First-principles data

compound; symmetry; case; functional; volume [Å³/atom]; measured
Zr₅Te₄; I4/m; -3% biaxial strain in the (001) plane; r2SCAN meta-GGA; 24.5; unstrained Zr5Te4 (I4/m): volume 24.74 Å³/atom (293 K, diffraction)